Computed values

r2SCAN predicts that cubic B6Co21Fe2 (Fm-3m, No. 225) has a calculated band gap of 0.0 eV.
r2SCAN predicts that Zn8RhTi7N16 (P1) has a density of 5.13 g/cm³, an energy above competing phases of 122 meV/atom and a cohesive energy of 4.80 eV/atom.
r2SCAN gives the (11-21) hexagonal Ga2NiZr6 surface (P-62m, No. 189) a surface energy of 1.7 J/m2.
r2SCAN predicts that orthorhombic AlMn2Rh3 (Cmmm, No. 65) has a largest atomic moment of 3.87 μB, a magnetisation of 0.00 T, a size of the spin polarisation at Fermi level of 0.00 % and a lead of parallel spins over the best other order of -35 meV per magnetic atom.
r2SCAN gives the (312) surface of TiSb2 (I4/mcm) a work function of 4.5 eV.
r2SCAN gives tetragonal DyO4Pa (I41/amd, No. 141) a hole self-trapping energy of 0.051 eV and a depth of the self-trapped hole's level of 0.90 eV.
r2SCAN gives tetragonal FePd6Ti (P4/mmm, No. 123) a formation energy of -0.4 eV/atom.
r2SCAN gives a neutral O vacancy in La3HgO2 (Immm) (O-rich) a formation energy of 6.5 eV.
r2SCAN gives the (211) surface of Y4IrCu3 (Im-3m) a work function of 3.0 eV.
r2SCAN gives Ir7WN16 (P1) a volume of 9 Å³/atom.
r2SCAN predicts that K2BiCl5 (Pnma) has an electronic permittivity by r2SCAN of 3.38.
optB86b-vdW gives Y4Se7 (P-4b2) a magnetic moment of 0.0 μB/atom.
r2SCAN+rVV10 gives La2Ag2Sn3 (Cmcm) a volume of 26 Å³/atom.
r2SCAN+rVV10 predicts that the (001) monoclinic Cu2In2S3Se surface (C2, No. 5) has a surface energy of 0.7 J/m2.
the study of a defect (r2SCAN+rVV10, against HSE06's band edges) predicts that an As-on-Te substitution in orthorhombic BeHg2Te3 (Cmc21, No. 36) has a defect's formation energy in mid-gap, under the growth that favours it of 0.23 eV and a defect's formation energy in mid-gap on its cheapest site, under the growth that favours it of 0.23 eV.
G0W0@r2SCAN (with r2SCAN's spin-orbit coupling added) gives 2H-MoS2 (P63/mmc, No. 194) a calculated least direct gap by G0W0 with spin-orbit coupling of 2.02 eV and a calculated excess of the least direct gap over the band gap by G0W0 with spin-orbit coupling of 0.62 eV.
r2SCAN+rVV10 gives orthorhombic La2Ni3 (Cmce, No. 64) a density of 8.09 g/cm³, an energy above competing phases of -1 meV/atom, a cohesive energy of 4.90 eV/atom and a states at Fermi level of 0.83 per eV per atom.
r2SCAN+rVV10 gives rhombohedral Ca4LaTe5 (R-3m, No. 166) a magnetic moment of 0.0 μB/atom.
r2SCAN+rVV10 gives the (001) monoclinic Sb3Te6Y surface (P21/m, No. 11) a surface energy of 0.3 J/m2.
r2SCAN+U gives monoclinic Li4Mn3O16Ti5 (P21, No. 4) a largest atomic moment of 4.00 μB, a magnetisation of 0.00 T and a lead of parallel spins over the best other order of -3 meV per magnetic atom.
PBEsol predicts that Ruddlesden-Popper Mo2O7Sr3 (I4/mmm, No. 139) (face: (0 0 1)) has a share of the equilibrium shape on {001} of 38.6 %.
B3LYP gives BiIn7Ga24O48 (Cm) a magnetic moment of 0.0 μB/atom.
the study of a defect (r2SCAN, against HSE06's band edges) predicts that interstitial N in Sr6Si2O (P21/c) has a defect's formation energy in mid-gap, under the growth that favours it of -0.74 eV and an interstitial's formation energy in mid-gap, from its element of -2.87 eV.
r2SCAN predicts that tetragonal OSn2Zr6 (P4/mnc, No. 128) has a shear modulus of 26 GPa and a Young's modulus of 72 GPa.
r2SCAN+U gives NiTiTeO6 (P42nm) a largest atomic moment of 1.71 μB, a magnetisation of 0.00 T and a lead of parallel spins over the best other order of -5 meV per magnetic atom.
r2SCAN predicts that the (001) surface of AgCu2PSe4 (I-42m) has an ionization potential of 5.0 eV.
r2SCAN predicts that URuGa (P-62m) has a density of 12.36 g/cm³, an energy above competing phases of -25 meV/atom, a cohesive energy of 5.32 eV/atom and a states at Fermi level of 0.94 per eV per atom.
r2SCAN gives tetragonal AuFePd6 (P4/mmm, No. 123) a magnetic moment of 0.7 μB/atom.
SCAN gives columbite-type MgO6V2 a volume of 10 Å³/atom. Experiment gives MgO6V2 (C2/m) a volume of 11.28 Å³/atom (diffraction).
r2SCAN+rVV10 predicts that the (111) MgSe4Y2 spinel surface has a surface energy of 0.8 J/m2.
r2SCAN+U+rVV10 gives the (111) surface of CuCdVO4 (Cmcm) a surface energy of 0.9 J/m2.
r2SCAN gives the (10-1) monoclinic O8SnTi3 surface (P2, No. 3) a surface energy of 1.4 J/m2.